Computed values

| Compound | Symmetry | Case | Functional | Remark | Result | lab value |
|---|---|---|---|---|---|---|
| rock salt NbN | - | - | PBE | - | density of states within about 0.2 eV of the Fermi level 0.525 states/eV per atom | - |
| rock-salt TiN | Fm-3m | - | LDA | - | density of states within about 0.2 eV of the Fermi level 0.406 states/eV per atom; mean Fermi velocity 7.269 10⁵ m/s | - |
| double perovskite Ba2MnMoO6 | Fm-3m, no. 225 | - | WC | - | density of states within about 0.2 eV of the Fermi level 0.225 states/eV per atom; spin polarisation near the Fermi level 20.57 %; largest spin moment on one atom 3.946 μB | ordered moment = 4.04 μB (cubic rock-salt-ordered double perovskite, powder, for Mn, neutron diffraction) |
| orthorhombic NbTiSiGe | Pmmm, no. 47 | - | PBE | - | density of states within about 0.2 eV of the Fermi level 0.606 states/eV per atom; mean Fermi velocity 4.621 10⁵ m/s | - |
| tetragonal NbTiN2 | P4/mmm, no. 123 | +1% biaxial strain in the (100) plane | PBEsol | - | density of states within about 0.2 eV of the Fermi level 0.449 states/eV per atom; mean Fermi velocity 7.963 10⁵ m/s; energy relative to the unstrained cell 3.239 meV/atom; mean in-plane stress, positive in tension 5.994 GPa | - |
| trigonal Re2S2SeTe | P3m1, no. 156 | - | LDA | - | density of states within about 0.2 eV of the Fermi level 0.846 states/eV per atom; largest spin moment on one atom 0.000 μB | - |
| rhombohedral IrCu5 | R-3m, no. 166 | at 6 GPa | r2SCAN+rVV10 | - | density of states within about 0.2 eV of the Fermi level 0.551 states/eV per atom | - |
| hexagonal TiMoSe4 | P-6m2, no. 187 | +2% uniaxial strain along [0001] | LDA | doubtful | density of states within about 0.2 eV of the Fermi level 0.222 states/eV per atom | - |
| hexagonal MoIr9 | P-6m2, no. 187 | - | PBEsol | - | density of states within about 0.2 eV of the Fermi level 1.058 states/eV per atom | - |
| hexagonal MoReS2Se2 | P-6m2, no. 187 | - | LDA | - | density of states within about 0.2 eV of the Fermi level 0.382 states/eV per atom | - |
| In2GaSe2S2 | P3m1 | at 2 GPa | PBE+D3(BJ) | - | density of states within about 0.2 eV of the Fermi level 0.447 states/eV per atom | - |
| tetragonal Ni5Hg4Ga | P4/m, no. 83 | - | PBEsol | - | density of states within about 0.2 eV of the Fermi level 0.613 states/eV per atom | - |
| HfNb2N3 | P-3m1 | - | PBEsol | - | density of states within about 0.2 eV of the Fermi level 0.452 states/eV per atom | - |
| FeCoTe2 | - | sheet, +2.25% biaxial strain in its plane | PBEsol | doubtful | density of states within about 0.2 eV of the Fermi level 0.574 states/eV per atom; energy relative to the unstrained cell 6.937 meV/atom; mean in-plane stress, positive in tension 1.312 N/m | - |
| WGe | P-6m2 | - | PBE | - | density of states within about 0.2 eV of the Fermi level 0.308 states/eV per atom; mean Fermi velocity 4.761 10⁵ m/s | - |
| L12 Cu3Pt | - | - | PBEsol | - | density of states within about 0.2 eV of the Fermi level 0.436 states/eV per atom | - |
| rock salt ScBi | - | - | optB88-vdW | - | density of states within about 0.2 eV of the Fermi level 0.183 states/eV per atom; mean Fermi velocity 5.841 10⁵ m/s; shear modulus (Hill average) 34.23 GPa; Young's modulus (Hill average) 86.68 GPa; elastic constant C11 140.6 GPa; elastic constant C12 22.44 GPa | - |
| L10 NiZn | P4/mmm, no. 123 | +1% biaxial strain in the (001) plane | PBE | - | density of states within about 0.2 eV of the Fermi level 0.314 states/eV per atom; mean Fermi velocity 7.139 10⁵ m/s; energy relative to the unstrained cell 0.588 meV/atom; mean in-plane stress, positive in tension 0.809 GPa | - |
| Na2PbSnO4 | P-6m2 | at 10 GPa | PBE | - | density of states within about 0.2 eV of the Fermi level 0.127 states/eV per atom | - |
| CoNiGeSi | P21/m | - | PBE | - | density of states within about 0.2 eV of the Fermi level 0.362 states/eV per atom | - |
| orthorhombic InBi | Immm, no. 71 | +1% uniaxial strain along [100] | PBE | - | density of states within about 0.2 eV of the Fermi level 0.438 states/eV per atom; mean Fermi velocity 11.50 10⁵ m/s | - |
| tetragonal NaAlSi | P4/nmm, no. 129 | +0.75% biaxial strain in the (001) plane | LDA | - | density of states within about 0.2 eV of the Fermi level 0.140 states/eV per atom; energy relative to the unstrained cell 0.687 meV/atom; mean in-plane stress, positive in tension 0.823 GPa | - |
| YCI | - | two-dimensional structure | r2SCAN | - | density of states within about 0.2 eV of the Fermi level 0.294 states/eV per atom | - |
| cubic VCo2Pb | Fm-3m, no. 225 | - | LDA | - | density of states within about 0.2 eV of the Fermi level 1.429 states/eV per atom; mean Fermi velocity 1.308 10⁵ m/s; spin polarisation near the Fermi level 27.18 %; largest spin moment on one atom 0.896 μB | - |